Computed values

SrWO4 [I41/amd] by PBE => bulk modulus 59 GPa [experimental value: SrWO4 (scheelite, I41/a): bulk modulus = 63 GPa (powder, ADXRD in diamond-anvil cell)]
fcc Cs by PBE+D3(BJ) => bulk modulus 2 GPa [experimental value: Cs (Im-3m): bulk modulus = 2 GPa (300 K)]
Si2CGe [P-4m2] by MACE-MPA-0 (machine-learned potential) (remark: doubtful: it relaxed to a cell whose proportions differ from the given one's by over 8%) => bulk modulus 111 GPa
trigonal GeSb2O6 [P-31m, No. 162] by MACE-MPA-0 (machine-learned potential) => bulk modulus 86 GPa
tetragonal V5CN4 [I4/m, No. 87] by GFN1-xTB (tight binding) => bulk modulus 179 GPa
monoclinic Mo2TiN3 [P2/m, No. 10] by PET-OMAD-S (machine-learned potential) => bulk modulus 295 GPa
Te [Pmma] by PBEsol => bulk modulus 52 GPa [experimental value: Te (P3121): bulk modulus = 23 GPa (measurement temperature between 1 and 300 K)]
elpasolite Cs2NaInF6 by PW91 => bulk modulus 38 GPa
orthorhombic Fe2PdPt3Ni2 [Pmmm, No. 47] by EAM (force field) => bulk modulus 204 GPa
rocksalt MgTe by r²SCAN => bulk modulus 51 GPa
trigonal Mg2PI [P3m1, No. 156] by LDA => bulk modulus 29 GPa
NiCoB2 [I-4m2] by PET-OMat-S (machine-learned potential) => bulk modulus 274 GPa
trigonal ordered InCl0.25I0.75 [P3m1, No. 156] by MACE-MPA-0+D3(BJ) (machine-learned potential) => bulk modulus 6 GPa
LaTe [Fm-3m], on the lattice of LaSe by PBE => bulk modulus 116 GPa [experimental value: unstrained LaTe (Fm-3m): bulk modulus = 60.6 GPa]
fcc Cu by PBEsol => bulk modulus 170 GPa [experimental value: bulk modulus = 137 GPa]
δ-H4NBr by LDA => bulk modulus 30 GPa [experimental value: H4NBr (solid, Pm-3m): bulk modulus = 16.7 GPa (single crystal, 280 K, from single-crystal elastic constants, cubic)]
rocksalt TiC by GFN1-xTB (tight binding) => bulk modulus 273 GPa [experimental value: bulk modulus = 254 GPa]
damiaoite (PtIn2) by PET-OMAD-S (machine-learned potential) => bulk modulus 99 GPa
hexagonal BaCl2 by PET-OMAD-S (machine-learned potential) => bulk modulus 37 GPa [experimental value: BaCl2 (Pnma): bulk modulus = 47.2 GPa]
tetragonal Ti2TaCo3 [P4/mmm, No. 123] by SevenNet-l3i5 (machine-learned potential) => bulk modulus 166 GPa
cubic SrHfO3 [Pm-3m, No. 221] by PET-MAD-S 1.6 (machine-learned potential) => bulk modulus 167 GPa
orthorhombic Nb3Mo3PtAl [Pmm2, No. 25] by PET-MAD-S 1.6 (machine-learned potential) => bulk modulus 186 GPa
trigonal ordered Cd0.5Hg0.5S [P3m1, No. 156] by Stillinger-Weber (force field) => bulk modulus 65 GPa
hexagonal LuIn2GaO6 [P-6m2, No. 187], keeping the ScIn2GaO6 lattice by MACE-MPA-0 (machine-learned potential) => bulk modulus 184 GPa
tetragonal TiWCo6 [P4/mmm, No. 123] by PET-OMat-S (machine-learned potential) => bulk modulus 210 GPa
Al4PAs2Sb [Pmm2] by PBEsol => bulk modulus 70 GPa
delafossite CuInO2 [R-3m, No. 166] by PBE => bulk modulus 120 GPa
YSi2TaO8 [I-4m2] by LDA => bulk modulus 232 GPa
trigonal VWCN [P3m1, No. 156] by SevenNet-l3i5 (machine-learned potential) => bulk modulus 308 GPa
wurtzite CdS [P6_3mc, No. 186] by LDA => bulk modulus 67 GPa [experimental value: bulk modulus = 60.7 GPa (greenockite, single crystal, 298 K, adiabatic, constant electric field)]
rocksalt NbC by PBE => bulk modulus 302 GPa [experimental value: bulk modulus = 307 GPa (initial value from lattice parameter compression, shock-based marker pressure scale, high-pressure X-ray diffraction)]
SnSi [Pmma] by GFN1-xTB (tight binding) => bulk modulus 70 GPa